formula	symmetry	system	functional	remark	result	measured
HfSn2S4Se2	-	sheet, +1.2% biaxial strain in its plane	PET-MAD-S 1.6 (machine-learned potential)	-	energy relative to the unstrained cell 3.093 meV/atom; mean in-plane stress, positive in tension 1.011 N/m	-
orthorhombic ordered Zn0.5Cd0.5Se0.5Te0.5	Pmm2	+2% axial strain in the [010] direction	Stillinger-Weber (force field)	-	volume 28.2 Å³ per atom	-
2H-NbS2	-	-	PBE+D3(BJ)	-	lattice constant a 3.303 Å; lattice constant c 11.89 Å; density 4.641 g/cm³; mean distance to the nearest neighbour 2.465 Å; shortest distance from S to its first shell of neighbours 2.465 Å; longest distance from S to its first shell of neighbours 2.465 Å	a = 3.31, c = 11.89 Å (2H, diffraction), density = 4.41 g/cm³ (hexagonal)
trigonal ZnHgPI	P3m1	-	PBE+D3(BJ)	-	lowest optical phonon at the zone centre (negative if imaginary) 21.92 cm⁻¹	-
Nb5Al2C3	R-3m	-	GGA-PBE	doubtful: it includes the strain energy of another functional's geometry	formation energy -0.58 eV per atom	-
Al3As2P	P3m1	-	LDA	-	formation energy -0.51 eV per atom	-
Al2Ga2PSb3	Amm2	at 1 GPa	GGA-PBEsol	-	volume 26.2 Å³ per atom	-
SnSi2Ge3	Imm2	+1% uniaxial strain along [001], other dimensions held	GFN1-xTB (tight binding)	without LO-TO splitting	highest zone-center phonon frequency 344 cm⁻¹	-
rhombohedral GaInO3	R32	(10-10)-plane biaxial strain: +1.5%	LDA	-	computed band gap 1.39 eV	unstrained GaInO3 (β-Ga2O3 type, C2/m): band gap = 3.3 eV (approximate)
β-MnO2	-	-	vdW-DF	not the ground state	largest spin moment on one atom 2.737 μB	ordered moment = 2.34 μB (rutile, for Mn, neutron scattering)
tetragonal CoCdO2	P-4m2	-1% axial strain in the [110] direction	GGA-PBEsol	-	mean transverse strain 0.474 %	-
orthorhombic Al2NiTi	Pmn2_1	-	MS2	-	density of states within about 0.2 eV of the Fermi level 0.698 states/eV per atom	-